Formula & Space group & System & Method & Remark & Result & experiment \\
\hline
CoPt2Al4 & C2/m & - & GGA-PBEsol & - & mass per unit volume 9.051 g cm⁻³; mean nearest-neighbour distance 2.445 Å; unit-cell edge length a 13.02 Å; cell length b 2.853 Å; lattice parameter c 6.230 Å; cell angle beta (conventional cell) 118.0 ° & - \\
SrPt$_{2}$Zn$_{3}$ & #63 & - & PET-OMat-S (machine-learned potential) & - & elastic Debye temperature θ$_{D}$ 222.4 K & - \\
CuNi & #51 & keeping the CuPt lattice & GGA-PBEsol & - & ν$_{VRH}$ 0.277; polycrystalline longitudinal elastic wave velocity v$_{l}$ 3.553 km s⁻¹; transverse wave speed c$_{T}$ in a polycrystalline solid 1.972 km s⁻¹; elastic Debye temperature θ$_{D}$ 276.4 K & - \\
Cs$_{2}$Pt$_{4}$SeS$_{5}$ & #8 & - & GW (G0W0@HSE06) & - & computed smallest direct gap 2.533 eV & - \\
Hf$_{2}$ZrCo$_{3}$ & #123 & - & r²SCAN & doubtful & cell volume per atom 16 A^3/atom & - \\
B$_{5}$AlN$_{4}$As$_{2}$ & #146 & keeping the B$_{5}$AlN$_{4}$P$_{2}$ lattice & GGA-PBEsol & - & computed electronic band gap 1.7 eV & - \\
SrGaSiH & #156 & (10$\bar{1}$0) plane strained biaxially by -1.2% & GGA-PBEsol & doubtful: the gap is so narrow that the bands may be inverted & m$_{h}$* (harmonic average over directions) 0.374 m₀ & - \\
Ta$_{2}$Se$_{3}$ & #11 & (001) plane strained biaxially by -1.5% & HISS & - & computed electronic band gap 0.0 eV & - \\
Ni$_{2}$CuAl$_{5}$ & #44 & - & rev-vdW-DF2 & - & DOS near E$_{F}$ (about ±0.2 eV) 0.399 states/eV per atom & - \\
Nb$_{2}$MoSe$_{6}$ & #12 & - & rVV10 & doubtful & DOS near E$_{F}$ (about ±0.2 eV) 0.349 states/eV per atom & - \\
Li3N & P6/mmm & +2.4% biaxial strain in the (0001) plane, other dimensions held & GGA-PBEsol & doubtful & low-frequency dielectric constant 12 & unstrained Li3N (P6/mmm): static permittivity 6 (along c, infrared reflectivity) \\
Sc2Ag & I4/mmm & - & DFT-LDA & - & DOS near E$_{F}$ (about ±0.2 eV) 1.935 states/eV per atom; Fermi-surface average of v$_{F}$ 1.916 10⁵ m/s & - \\
CoPdAs & Pnma & - & GGA-PBEsol & - & E$_{form}$ -0.4 eV per atom & - \\
BaAg2CuF8 & I-4 & at 5 GPa & r²SCAN & - & cell volume per atom 13 A^3/atom & - \\
Mg$_{2}$CdHgTe$_{4}$ & #82 & - & HSE & - & unit-cell edge length a 6.501 Å; lattice parameter c 13.06 Å; mass per unit volume 5.248 g cm⁻³; mean nearest-neighbour distance 2.807 Å; minimum first-shell coordination distance d$_{min}$ of Mg 2.794 Å; distance from magnesium to the furthest atom in its first coordination sphere 2.794 Å & - \\
Hg$_3$ZnBeTe$_5$ & Pm, #6 & (001)-plane biaxial strain: -3%, cell clamped out of plane & HSE & - & computed smallest direct gap 0.892 eV; strain energy 18.70 meV per atom; direction-averaged in-plane stress σ$_{ip}$ (positive for tension) -3.417 GPa & - \\
Hf$_{2}$ZrTiSe$_{8}$ & #3 & (100) plane strained biaxially by +0.8% & rev-vdW-DF2 & - & cell volume per atom 24 A^3/atom & - \\
Al2SSeTe & Cm & using the Ga2SSeTe cell parameters & GW (G0W0@HSE06) & - & computed smallest direct gap 2.857 eV & - \\
InGa$_{3}$P$_{2}$Sb$_{2}$ & #35 & - & PBEsol+D3 & - & computed electronic band gap 0.0 eV & - \\
Yb3InC & Pm-3m & -1.5% uniaxial strain along [111] & SCAN & - & DOS near E$_{F}$ (about ±0.2 eV) 1.437 states/eV per atom & - \\
PbRhF$_{6}$ & #166 & keeping the BaRhF$_{6}$ lattice & TM & - & magnetic moment 0.1 μ_B/atom & - \\
Mn2PbAl & P4/mmm & - & PBEsol+SOC & - & DOS near E$_{F}$ (about ±0.2 eV) 0.611 states/eV per atom; largest absolute orbital contribution to an atom's magnetic moment 0.030 μB & - \\
GaAl$_{2}$As$_{3}$ & #156 & (0001) plane strained biaxially by +3.6% & HSE & - & computed electronic band gap 1.3 eV & - \\
Pd$_{3}$Co$_{3}$Pt$_{2}$Ni$_{2}$ & #99 & - & EAM (force field) & - & lowest q = 0 optical phonon frequency ν$_{opt}$ (minus sign if imaginary) 47.25 cm^-1 & - \\
Tl$_{2}$Ga$_{2}$Se$_{3}$S & #42 & - & r²SCAN & - & m$_{h}$* (harmonic average over directions) 0.657 m₀ & - \\
Ga$_{4}$AlInN$_{6}$ & #65 & under uniaxial strain of +0.8% in the [001] direction & GW (G0W0@r2SCAN) & - & computed electronic band gap 1.4 eV & - \\
B$_{8}$P$_{6}$SbAs & #38 & under uniaxial strain of -1.2% in the [001] direction & PET-OMAD-S (machine-learned potential) & - & cell volume per atom 12 A^3/atom & - \\
Cs$_{2}$CuBrCl$_{6}$ & #139 & shear strain of +1.5% between the [001] and [100] directions & HSE & - & computed electronic band gap 1.5 eV & - \\
Ni$_{2}$Cu$_{3}$Au$_{3}$ & #10 & - & vdW-DF-cx & - & magnetic moment 0.1 μ_B/atom & - \\
ordered TiSe$_{1.5}$Te$_{0.5}$ & #187 & under uniaxial strain of -2.4% in the [0001] direction & r2SCAN+D3(BJ) & - & mean ε$_{trans}$ 0.293 % & - \\
Sn$_{4}$H$_{6}$Cl$_{10}$Ge$_{4}$ & #2 & - & vdW-DF-C09 & - & electron effective mass 1.27 m₀ & - \\
thortveitite-type Sc$_{2}$Ge$_{2}$O$_{7}$ & #12 & under 9 GPa pressure & r²SCAN & - & onset energy of strong light absorption (abs. coeff. 10/μm) 5.755 eV; reflectance (589 nm) 9.834 %; refractive index at 589 nm 1.914; extinction coefficient κ (λ = 589 nm) 0.000; refractive index at 193 nm 2.603; extinction coefficient κ (λ = 193 nm) 0.530 & Sc2Ge2O7 (C2/m) at ambient pressure: refractive index 1.847 \\